## B2 IrAl [Pm-3m], at 4 GPa
DFT-r2SCAN results
volume: 13.2 Å³ per atom

## Sb<sub>2</sub>Sr<sub>2</sub>CaFe<sub>2</sub>O<sub>8</sub> [I4/mmm]
DFT-HSE06 results
calculated band gap: 0.00 eV

## ZrPbO<sub>3</sub> [Amm2], uniaxially strained by +0.75% along [010]
DFT-PBEsol results
lowest optical phonon at the zone centre (negative if imaginary): -70.14 cm⁻¹

## TaNb3O8 [Cmmm], +5.4% shear strain between [010] and [100]
PET-OMAD-S (machine-learned potential) results
energy relative to the unstrained cell: 3.888 meV/atom
shear stress: 1.897 GPa

## NbW3CN3 [P3m1]
DFT-PBEsol results
formation energy: -0.50 eV per atom

## BiSbTe<sub>3</sub>, ultrathin sheet, biaxial in-plane strain ε = -0.5%
DFT-PBEsol results
ionization potential: 5.06 eV

## TiLuSeO<sub>6</sub> [P312]
MACE-MPA-0 (machine-learned potential) results
bulk modulus: 142 GPa

## PbRb2SeSO6 [R-3m, no. 166]
DFT-PBEsol results
mean electron effective mass: 0.47 electron masses

## GeSSe, ultrathin sheet
optB88-vdW results
remark: doubtful
work function: 6.11 eV

## CaAl2Si2-type BaCd2As2 [P-3m1]
PET-MAD-S 1.6 (machine-learned potential) results
elastic constant C44: 24.26 GPa
Poisson's ratio (Hill average): 0.260
longitudinal speed of sound in a polycrystal: 3.716 km/s
transverse speed of sound in a polycrystal: 2.116 km/s
elastic Debye temperature: 231.5 K

## VGaS<sub>2</sub>Se<sub>2</sub> [P2/m]
PBE+D3(BJ) results
shortest distance from V to its first shell of neighbours: 2.344 Å
longest distance from V to its first shell of neighbours: 2.485 Å

## Zr<sub>2</sub>BiLiO<sub>6</sub> [P4/mmm]
DFT-r2SCAN results
formation energy: -2.62 eV per atom

## NbBiPb<sub>2</sub>O<sub>6</sub> [P4/mmm]
DFT-PBE results
density of states within about 0.2 eV of the Fermi level: 0.201 states/eV per atom

## MgAl2CGe [P3m1], at 4.5 GPa
DFT-PBE results
volume: 14.9 Å³ per atom

## dyscrasite (Ag<sub>3</sub>Sb) [Pmm2], uniaxially strained by -1% along [001]
DFT (LDA) results
density of states within about 0.2 eV of the Fermi level: 0.292 states/eV per atom
mean Fermi velocity: 9.255 10⁵ m/s

## Mn<sub>2</sub>ZnS<sub>4</sub> [Fd-3m]
DFT-PBEsol results
formation energy: -0.67 eV per atom

## WTaS<sub>3</sub>Se, ultrathin sheet
r²SCAN+rVV10 results
remark: doubtful
work function: 5.78 eV

## MnAgO<sub>2</sub> [Cmcm], biaxial ε<sub>∥</sub> = +1%, (001) plane
DFT-PBEsol results
longest distance from Ag to its first shell of neighbours: 2.074 Å
strain normal to the (001) plane: -0.580 %

## InKP<sub>2</sub>S<sub>7</sub> [C2], biaxial ε<sub>∥</sub> = -1.5%, (001) plane
DFT-PBEsol results
volume: 24.3 Å³ per atom
measured: unstrained InKP2S7 (C2): volume 24.74 Å³/atom (diffraction)

## InBP<sub>2</sub> [P3m1]
PET-MAD-S 1.6 (machine-learned potential) results
remark: without LO-TO splitting
highest zone-center phonon frequency: 708 cm⁻¹

## VTaO<sub>4</sub> [Pmn2<sub>1</sub>], in the unit cell of TaNbO<sub>4</sub>
DFT (LDA) results
density of states within about 0.4 eV of the Fermi level: 0.376 states/eV per atom
spin polarisation near the Fermi level: 59.88 %
largest spin moment on one atom: 1.688 μB

## L12 In<sub>3</sub>Y
DFT-PBE results
density: 7.151 g/cm³
mean distance to the nearest neighbour: 3.289 Å
lattice constant a: 4.651 Å
mean distance from the In site to its 12 nearest neighbours: 3.289 Å
measured: a = 4.592 Å (experimental value quoted from Havinga et al. 1970)

## ZrP<sub>2</sub> [P6/mmm]
DFT-PBE results
density of states within about 0.2 eV of the Fermi level: 0.587 states/eV per atom
mean Fermi velocity: 6.949 10⁵ m/s

## SnTiSe<sub>4</sub> [P3m1]
PBE+D3(BJ) results
formation energy: -0.69 eV per atom

## tetragonal perovskite ZrSrO<sub>3</sub>, biaxial ε<sub>∥</sub> = +1.2%, (001) plane
CHGNet 0.3.0+D3(BJ) (machine-learned potential) results
volume: 14.3 Å³ per atom
measured: unstrained ZrSrO3 (Pnma): volume 13.79 Å³/atom (diffraction)

## BaMnPBi [I4/mmm]
DFT-PBE results
bulk modulus: 44 GPa

## Cd2Hg2S3Se [P3m1], -1% biaxial strain in the (10-10) plane
DFT-PBE results
lattice constant c: 13.77 Å
density: 6.128 g/cm³
mean distance to the nearest neighbour: 2.584 Å
shortest distance from Hg to its first shell of neighbours: 2.592 Å
longest distance from Hg to its first shell of neighbours: 2.701 Å
strain normal to the (10-10) plane: 1.094 %

## MgCd<sub>2</sub>N<sub>2</sub> [I4/mmm]
MACE-MPA-0 (machine-learned potential) results
lowest optical phonon at the zone centre (negative if imaginary): 63.31 cm⁻¹

## AlTiBi<sub>2</sub>O<sub>6</sub> [I4/m], at 12 GPa
DFT-PBE results
density of states within about 0.2 eV of the Fermi level: 0.313 states/eV per atom

## PbSnPBi [R3m], at 1 GPa
DFT-PBE results
calculated band gap: 0.00 eV

## Sn3Ge2SiN8 [Pm]
revTPSS results
remark: doubtful
hole mass (harmonic mean over directions): 1.621 m_e

## AlN, in the unit cell of GaN
DFT-HSE06 results
calculated band gap: 4.85 eV
measured: unstrained AlN (wurtzite, P63mc): band gap 6.2 eV (300 K, direct)